First-principles data

intermetallic V₃Pt (space group Pm3̄m, No. 221) was studied in LAK, where its electronic density of states near the Fermi level (within about 0.2 eV) equals 1.492 states/eV per atom and its Fermi-surface average of vF equals 2.745 10⁵ m/s. ordered Hg₀.₆Zn₀.₄Te (space group Cm, No. 8) was studied in AM05, where its cell volume per atom equals 31.5 Å^3/atom. Within r²SCAN, intermetallic Fe₃Co₂ (space group P3̄m1, No. 164) (-1.5% equibiaxial strain in (0001)) is found to have an electronic density of states near the Fermi level (within about 0.2 eV) of 0.298 states/eV per atom, a near-EF spin polarization of -40.57 % and a maximum local spin moment of 2.986 Bohr magnetons. Within rVV10, C5H9NO6S (space group P-1) (+1.5% uniaxial strain along [001]) is found to have a strain energy per atom of 0.188 meV/atom and a uniaxial stress σ (positive in tension) of 0.395 GPa. TmZnIn (space group P63/mmc) was studied in MACE-MPA-0 (machine-learned potential), where its lowest q = 0 optical phonon frequency ν_opt (minus sign if imaginary) equals -84.10 1/cm. Within N12, SO₃ (space group P4̄2₁c, No. 114) (at 4 gigapascals) is found to have an average electron effective mass of 0.84 m_e. Ba3In2As2P2 (space group Cm) (-1.5% biaxial strain in the (001) plane) was studied in evGW@r2SCAN, where its theoretical lowest direct band-gap energy E_dir equals 1.065 eV. Within PBEsol, Li₃AsSSe₃ (space group Cc, No. 9) is found to have a cell volume per atom of 18.3 Å^3/atom. Within PET-MAD-S 1.6 (machine-learned potential), AgCuAl₂S₄ (silver copper aluminum sulfide) (space group I4̄2m, No. 121) (at 5 gigapascals) is found to have a cell volume per atom of 18.6 Å^3/atom. Measurements on unstrained MnCo2Si (Heusler L2_1, Fm-3m) find a saturation moment per atom of 1.25 μB (low temperature magnetometry). Heusler MnCo2Si (space group Fm-3m) (+2% biaxial strain in the (111) plane) was studied in r²SCAN, where its magnetization M equals 1.25 Bohr magnetons per atom. Within r²SCAN, Ir3NiCu2 (space group P4mm) is found to have an electronic density of states near the Fermi level (within about 0.2 eV) of 0.911 states/eV per atom. Ge₅Se₇ (space group C2/m, No. 12) was studied in PBEsol (remark: doubtful), where its electronic density of states near the Fermi level (within about 0.4 eV) equals 0.354 states/eV per atom. intermetallic AuAgCo₆In₄ (space group P3m1, No. 156) was studied in PBEsol, where its formation energy per atom equals 0.23 eV atom⁻¹. intermetallic CoNi₇ (space group P6̄m2, No. 187) was studied in HSE06, where its electronic density of states near the Fermi level (within about 0.2 eV) equals 0.471 states/eV per atom, its near-EF spin polarization equals -60.85 % and its maximum local spin moment equals 2.087 Bohr magnetons. Within LDA, AgNbO3 (space group R-3) is found to have a hole effective mass (harmonic mean over directions) of 2.004 m_e. intermetallic MnPd₂Al₄ (space group R3̄m, No. 166) was studied in PBEsol, where its magnetization M equals 0.26 Bohr magnetons per atom. C4H6O2S2 (space group P-1) (at 4.5 GPa) was studied in HSE06+D3, where its theoretical band gap Eg equals 3.66 eV. intermetallic AgCu₄NiSn₂ (space group Pmm2, No. 25) (-3% strain along [010], no Poisson relaxation) was studied in r²SCAN, where its average nearest-neighbor distance equals 2.585 Å, its min. Ag–1NN distance equals 2.658 Å and its first-shell Ag bond distance (max.) equals 2.951 Å. In experiments on YOF (R-3m), the volume is 13.10 Å³/atom (diffraction). rhombohedral YOF (space group R3̄m, No. 166) was studied in PET-OMat-S+D3(BJ) (machine-learned potential), where its cell volume per atom equals 13.1 Å^3/atom. Within RPA@r2SCAN, TaNbV₂C₃ (tantalum niobium vanadium carbide) (space group R3m, No. 160) is found to have a formation energy per atom of -0.52 eV atom⁻¹. When ICl3 (P-1) is measured, the volume is 30.47 Å³/atom (diffraction). Within rev-vdW-DF2, ICl₃ (space group P1̄, No. 2) is found to have a cell volume per atom of 29.8 Å^3/atom. TiMn₂Te₆ (titanium manganese telluride) (space group C2/m, No. 12) was studied in r2SCAN+rVV10 (remark: doubtful: it includes the strain energy of another functional's geometry), where its formation energy per atom equals -0.50 eV atom⁻¹. Within SevenNet-0 (machine-learned potential), intermetallic Mn₃Fe₃PdNi (space group Cmcm, No. 63) (at 4.5 gigapascals) is found to have a cell volume per atom of 12.2 Å^3/atom. GdRuGe₂ (gadolinium ruthenium germanide) (space group P2₁/m, No. 11) was studied in PBEsol+DMFT, where its highest long-lived on-site d-electron moment in the paramagnetic (PM) phase equals 0.062 Bohr magnetons, its largest instantaneous d-electron local moment equals 1.445 Bohr magnetons and its quasiparticle mass enhancement 1/Z equals 1.043.